DFT results

Q: What does GFN1-xTB (tight binding) give for hcp Ru in P63/mmc (at 6 GPa)?
A: The volume is 13.7 Å³/atom.
Measurements on Ru (P63/mmc) at ambient pressure find a volume of 13.57 Å³/atom (diffraction).

Q: What does PBE give for tetragonal Br6K2Sn (+2.4% isotropic strain within the (001) plane)?
A: The volume is 36.4 Å³/atom.

Q: What does PET-MAD-S 1.6 (machine-learned potential) give for Y3AlN4 in Cmmm (Cmmm order)?
A: The volume is 13.3 Å³/atom.

Q: What does PET-OMAD-S+D3(BJ) (machine-learned potential) give for AlF4Li in R-3m (under 2.5 GPa)?
A: The volume is 9.1 Å³/atom.